Compound; Symmetry; System; measured; Method; Remark; Formation energy from the elements [eV per atom]
Cu-Co-Ni compound CuCoNi2; F-43m; -; -; DFT (LDA); doubtful: it includes the strain energy of another functional's geometry; 0.20
WReS4; -; sheet; -; DFT (LDA); doubtful: it includes the strain energy of another functional's geometry; -0.69
Mn-Pt-Ni compound Mn6Pt5Ni; Pmmm; -; -; SCAN; doubtful: it includes the strain energy of another functional's geometry; -0.64
PdNi3Ge4; Pm; -; -; DFT-r2SCAN; doubtful: it includes the strain energy of another functional's geometry; -0.29
klockmannite CuSe; P63/mmc; started as P63/mmc; formation enthalpy = -33.5 kJ/mol (powder, 298.15 K, EMF); PBE+D4; doubtful: it includes the strain energy of another functional's geometry; -0.06
hafnium tin selenide HfSnSe4; R-3m; -; -; PET-OMAD-S (machine-learned potential); -; -0.63
SnOS; P4/nmm; -; -; DFT (LDA); -; -0.78
ordered W0.5Mo0.5; Ama2; -; -; DFT-r2SCAN; -; 0.10
yttrium tantalum selenide YTaSe4; C2/c; -; -; DFT (LDA); -; -1.16
strontium cobalt germanide Sr2Co2Ge; Fdd2; -; -; DFT-PBE; -; -0.01
thallium silver scandium hydride Tl4AgScH8; Cmmm; -; -; DFT (LDA); -; 0.20
ordered K0.5Na0.5TaO3; P4/mmm; -; -; SevenNet-l3i5 (machine-learned potential); -; -2.65